Simulation summary

We ran SOGGA on BIn2LaNi2 (space group No. 123) and found that its formation energy is -0.30 eV/atom. We ran DD-PBE0 on Ca4Cl5P (space group No. 12) (+2% [100] uniaxial strain, lateral dimensions fixed) and found that its calculated smallest direct gap is 3.959 eV. As measured, PbBr2 (Pnma) has a volume of 30.34 Å³/atom (diffraction). When PbBr2 (space group Fm-3m) is calculated with LDA, the volume is 30.7 Å³/atom. We ran PET-OMAD-S (machine-learned potential) on InGa3Al2P6 (space group Pmm2) and found that its bulk modulus is 77 GPa. We ran HSE06 on AuBiOTe (space group No. 67) (at a pressure of 1.5 GPa) and found that its longest distance from O to its first shell of neighbours is 2.357 Å and its change in volume is -1.845 %. We ran PET-OMat-S (machine-learned potential) on GeSi4C (space group Imm2) and found that its bulk modulus is 101 GPa. When AgCaCu (space group No. 129) is calculated with MACE-MPA-0 (machine-learned potential), the formation energy is -0.13 eV/atom. We ran BEEF-vdW on Cu2PdZr2 (space group No. 139) and found that its formation energy is -0.28 eV/atom. We ran r2SCAN+D3(BJ) on BaF5Y (space group No. 123) (-2.25% isotropic strain within the (001) plane) and found that its energy relative to the unstrained cell is 9.659 meV/atom and its mean in-plane stress, positive in tension is -5.120 GPa. When ordered In0.5Ga0.5S (space group No. 31) (uniaxial strain ε = -1.6% along [010]) is calculated with r2SCAN, the lowest optical phonon at the zone centre (negative if imaginary) is 50.52 cm⁻¹, the mean lattice thermal conductivity at 300 K is 6.922 W/(m K) and the mean lattice thermal conductivity at 300 K with a single isotope of each element is 6.965 W/(m K). When TiTa5 (space group C2/m) is calculated with r2SCAN, the density of states within about 0.2 eV of the Fermi level is 1.427 states/eV per atom. When CdK2S4Si (space group No. 121) is calculated with BEEF-vdW, the hole mass (harmonic mean over directions) is 1.800 m_e, the shear modulus (Hill average) is 12.63 GPa, the Young's modulus (Hill average) is 32.35 GPa, the elastic constant C11 is 43.51 GPa and the elastic constant C12 is 11.11 GPa. When CrTi2 (space group No. 63) (-1% isotropic strain within the (001) plane) is calculated with SevenNet-l3i5 (machine-learned potential), the volume is 14.8 Å³/atom. When Ga3PAs2 (space group P3m1) (+1.5% uniaxial strain along [0001]) is calculated with r2SCAN, the volume is 22.1 Å³/atom. Measurements on AlCo2Fe (Fm-3m) find a saturation moment per atom of 1.23 μB (L2_1). When L21 AlCo2Fe is calculated with LDA, the magnetic moment is 1.21 μB/atom. When AlBaHSn (space group No. 156) (using the SrAlSnH cell parameters) is calculated with r2SCAN, the calculated smallest direct gap is 1.481 eV. We ran PBEsol on AgAl4Ca (space group No. 216) and found that its Drude plasma energy (mean over directions) is 5.936 eV and its resistivity times mean free path, ρλ (mean over directions) is 9.442 10⁻¹⁶ Ω m². As measured, unstrained O6P2Pd (Pmna) has a volume of 13.41 Å³/atom (diffraction). When O6P2Pd (space group No. 53) (uniaxial strain ε = -1.5% along [100]) is calculated with PBEsol, the volume is 13.8 Å³/atom. We ran r2SCAN on Mo2PdTi3 (space group No. 123) and found that its resistivity from phonons at 300 K (in the basal plane) is 33.51 μΩ cm, its resistivity from phonons at 300 K (along c) is 63.57 μΩ cm, its electron-phonon coupling constant λ is 0.828 and its electrons' mean free path at 300 K is 2.641 nm. We ran PET-OMAD-S (machine-learned potential) on titania (space group No. 33) (uniaxial strain ε = -1% along [010]) and found that its energy relative to the unstrained cell is 0.235 meV/atom and its uniaxial stress, positive in tension is -0.308 GPa. We ran r2SCAN on AgGaY2 (space group No. 225) and found that its density of states within about 0.2 eV of the Fermi level is 0.606 states/eV per atom, its mean Fermi velocity is 3.418 10⁵ m/s, its shear modulus (Hill average) is 36.40 GPa, its Young's modulus (Hill average) is 93.60 GPa, its elastic constant C11 is 112.1 GPa and its elastic constant C12 is 53.09 GPa. We ran r2SCAN on Hg3Se4Te2Zn3 (space group No. 8) (at a pressure of 1 GPa) and found that its longest distance from Zn to its first shell of neighbours is 2.644 Å and its change in volume is -1.838 %. When Ge2KLaO6 (space group No. 44) is calculated with BEEF-vdW (remark: without LO-TO splitting), the highest zone-center phonon is 713 cm-1. When LiNbF6 (space group C2/m) is calculated with PBEsol, the shear modulus (Hill average) is 12.41 GPa, the Young's modulus (Hill average) is 26.62 GPa, the Poisson's ratio (Hill average) is 0.073, the longitudinal speed of sound in a polycrystal is 3.013 km/s and the transverse speed of sound in a polycrystal is 2.046 km/s. When unstrained Co2FeGa (L2_1, Fm-3m) is measured, a = 5.737 Å. We ran r2SCAN on Heusler Co2FeGa (uniaxial strain ε = +1.5% along [111]) and found that its lattice constant a is 5.688 Å, its density is 8.788 g/cm³, its mean distance to the nearest neighbour is 2.453 Å, its shortest distance from Fe to its first shell of neighbours is 2.453 Å, its longest distance from Fe to its first shell of neighbours is 2.494 Å and its mean transverse strain is -0.306 %. We ran SOGGA on CuAgIn4Sn4 (space group Amm2) (remark: doubtful: the cell and its end members may not have kept one structure) and found that its energy of mixing from AgIn2Sn2 and CuIn2Sn2 in the Fmm2 structure is 11.18 meV/atom. We ran WC on LT-GePtTi (uniaxial strain ε = +1% along [001]) and found that its energy relative to the unstrained cell is 0.596 meV/atom and its uniaxial stress, positive in tension is 1.072 GPa. When Ni2Re (space group No. 63) is calculated with HSE06, the density of states within about 0.2 eV of the Fermi level is 0.383 states/eV per atom. We ran r2SCAN on dicesium pentafluoroaluminate (space group No. 123) and found that its formation energy is -3.53 eV/atom. When Pb4Se4SnTe (space group No. 160) is calculated with rVV10 (remark: without LO-TO splitting), the highest zone-center phonon is 142 cm-1. When ordered InP0.75As0.25 (space group No. 156) is calculated with SevenNet-l3i5+D3(BJ) (machine-learned potential) (remark: without LO-TO splitting), the highest zone-center phonon is 339 cm-1. We ran AM05 on B4FeRe3 (space group No. 6) (remark: doubtful: it includes the strain energy of another functional's geometry) and found that its formation energy is -0.24 eV/atom.